Simulation summary

rSCAN predicts that a sheet of CuF2 (+1.2% biaxial strain in its plane) has an electron affinity of 6.47 eV.
In experiments on NbLaBa2O6 (C2/m), the volume is 15.61 Å³/atom (300 K, diffraction). PET-OMat-S (machine-learned potential) gives NbLaBa$_2$O$_6$ (Fm$\bar{3}$m, #225) a volume of 16.9 Å³ per atom.
PBEsol+D3 predicts that HgCaF$_2$I$_2$ (R$\bar{3}$m, #166) has a calculated band gap of 2.27 eV.
r2SCAN+D3(BJ)-ATM gives ordered ZnSe$_{0.5}$S$_{0.5}$ (P3m1, #156) (under uniaxial strain of +1% in the [11$\bar{2}$0] direction) a static dielectric constant of 8.8.
PET-OMat-S (machine-learned potential) gives ordered In$_{0.875}$Al$_{0.125}$P$_{0.75}$Sb$_{0.25}$ (Pm, #6) a bulk modulus of 52 GPa.
LDA predicts that Sn$_3$ZrSe$_8$ (R$\bar{3}$m, #166) (at the lattice parameters of ZrSn$_3$S$_8$) has a density of states within about 0.4 eV of the Fermi level of 0.273 states/eV per atom.
PBEsol gives ordered Ge$_{0.5}$Si$_{2.5}$N$_4$ (Pm, #6) ((010) in-plane biaxial strain of -1%) a hole mass (harmonic mean over directions) of 1.030 m_e, an energy relative to the unstrained cell of 3.667 meV/atom and a mean in-plane stress, positive in tension of -5.340 GPa.
PBEsol predicts that ordered Ta$_{0.5}$Nb$_{0.5}$Ru (P4/mmm, #123) has a volume of 15.6 Å³ per atom.
PBEsol predicts that ordered In$_{0.5}$Ga$_{0.5}$AlO$_3$ (R3, #146) (uniaxial ε_[0001] = +2%, ε$_⊥$ = 0) has an energy relative to the unstrained cell of 3.813 meV/atom and a uniaxial stress, positive in tension of 6.524 GPa.
PET-OMat-S (machine-learned potential) gives AlCuMo$_2$ (P4/mmm, #123) (remark: without LO-TO splitting) a highest zone-center phonon frequency of 336 cm⁻¹.
PBEsol gives AlMo$_3$C$_2$ (P6$_3$/mmc, #194) a lattice constant a of 3.029 Å, a lattice constant c of 18.41 Å, a density of 7.693 g/cm³ and a mean distance to the nearest neighbour of 2.214 Å.
PET-OMAD-S (machine-learned potential) predicts that MoZr$_3$Ta$_2$C$_6$ (P3m1, #156) has a shear modulus (Hill average) of 162.9 GPa, a Young's modulus (Hill average) of 404.5 GPa, an elastic constant C11 of 467.8 GPa, an elastic constant C12 of 145.3 GPa, an elastic constant C13 of 170.8 GPa and an elastic constant C33 of 434.4 GPa.